Computed values

At the LDA level, monoclinic Ag2GeS3 in Cc ((001) in-plane biaxial strain of -3%) shows an average electron effective mass of 0.09 mₑ.

At the PBEsol level, 2H-ZnS (sheared by +2.4% between the [1-100] and [11-20] axes) shows an average electron effective mass of 0.17 mₑ. In experiments on unstrained ZnS (P63mc), the electron mass is 0.28 m_e (experimental value quoted from Madelung's 1992 compilation).

According to r2SCAN+rVV10, SrGe2I6 in C2/m (+1% biaxial strain in the (001) plane) has an average electron effective mass of 0.49 mₑ.

According to GLLB-SC, monoclinic Pb6STe5 in C2/m ((010) biaxial strain, ε∥ = +2%, ε⊥ = 0) has an average electron effective mass of 0.17 mₑ.

According to PBEsol, monoclinic Mg5SnSTeSe4 in Cm has an average electron effective mass of 0.36 mₑ.

At the PBEsol level, TlYbSe2 in P63/mmc (on the lattice of CsYbSe2) (remark: doubtful) shows an average electron effective mass of 1.37 mₑ.

According to PBEsol, tetragonal MgInGaTe4 in I-4 (remark: doubtful) has an average electron effective mass of 0.12 mₑ.

At the r2SCAN+D3(BJ) level, ZrS2I2 in P-1 shows an average electron effective mass of 1.96 mₑ.

At the LMBJ level, monoclinic As2SO2 in C2 shows an average electron effective mass of 1.01 mₑ.

At the r2SCAN+D3(BJ)-ATM level, monoclinic Cu2SiS3 in Cc (sheared by +5.4% between the [100] and [010] axes) shows an average electron effective mass of 0.28 mₑ.

At the r2SCAN+D3(BJ) level, triclinic C34H20F4O2 in P-1 (remark: doubtful: the result may have an error that comes from the set-up or the analysis) shows an average electron effective mass of 3.07 mₑ.

At the PBEsol level, SrTaH7 in P21/m (at 9 GPa) (remark: doubtful: two programs disagree under PBEsol) shows an average electron effective mass of 1.30 mₑ.